Calculated properties

| Compound | Space group | System | Method | Remark | Highest optical phonon frequency at Γ [1/cm] | observed |
|---|---|---|---|---|---|---|
| MgO6Zn5 | P-3m1 | at p = 3 GPa | r2SCAN | without LO-TO splitting | 629 | - |
| InNSc2Y | P4/mmm | - | LDA | without LO-TO splitting | 500 | - |
| Ge2SiSnTe8 | P-4 | - | PET-OMat-S (machine-learned potential) | doubtful: it relaxed to a cell whose proportions differ from the given one's by over 8%; without LO-TO splitting | 357 | - |
| BaHfBi2O8 | C2/m | - | r2SCAN+D3(BJ)-ATM | without LO-TO splitting | 740 | - |
| NbAl2 | P6/mmm | - | vdW-DF3-opt2 | without LO-TO splitting | 383 | - |
| B2MgS3Se | Cm | - | r2SCAN | without LO-TO splitting | 776 | - |
| LiPtVZn | F-43m | - | PET-OMat-S (machine-learned potential) | without LO-TO splitting | 422 | - |
| Au4AgIn | C2/m | +1.6% uniaxial strain along [001] | PET-OMAD-S (machine-learned potential) | without LO-TO splitting | 153 | - |
| Cu3Rh2 | R-3m | (0001) plane strained biaxially by +1% | PBEsol | without LO-TO splitting | 259 | - |
| NbPdWZr | Immm | +2% uniaxial strain parallel to [010] | r2SCAN | without LO-TO splitting | 242 | - |
| cubic AgBiCl6Cs2 | - | - | PBEsol | without LO-TO splitting | 274 | highest zone-centre phonon = 280 cm⁻¹ (single crystal, Raman spectroscopy at 532 nm) |
| AlAu2Ti | Fm-3m | cell parameters taken from Zr2TiAl | PBEsol | without LO-TO splitting | 123 | - |
| Cu2Na2S4Zr | C2/m | - | r2SCAN | without LO-TO splitting | 334 | - |
| Bi2CdSi | I-42d | -2% uniaxial strain parallel to [100] | r2SCAN | without LO-TO splitting | 300 | - |
| AlGa2InSb4 | I-4 | uniaxial strain ∥ [110]: +3%, transverse dimensions constant | PET-MAD-S 1.6 (machine-learned potential) | without LO-TO splitting | 289 | - |
| CaIn2LaNi4 | P-6m2 | - | PBEsol | without LO-TO splitting | 232 | - |
| Al4As2InSb3 | Cm | -1% uniaxial strain parallel to [010] | r2SCAN | without LO-TO splitting | 346 | - |
| solid hydrogen peroxide (HO) | P41212 | at p = 2 GPa | vdW-DF-cx | without LO-TO splitting | 2762 | - |
| Rb2NbCl3F | Immm | - | PBEsol | without LO-TO splitting | 406 | - |
| BaGaMgSn2 | I-4m2 | - | LDA | without LO-TO splitting | 233 | - |
| O3SiSr | Pm-3m | - | rigid-ion Morse (force field) | without LO-TO splitting | 778 | - |
| AlO4P | Cmcm | - | PBEsol | without LO-TO splitting | 1186 | - |
| AgSSeY | Cmm2 | - | BEEF-vdW | without LO-TO splitting | 281 | - |
| GeIn2STe2 | P3m1 | - | r2SCAN | without LO-TO splitting | 200 | - |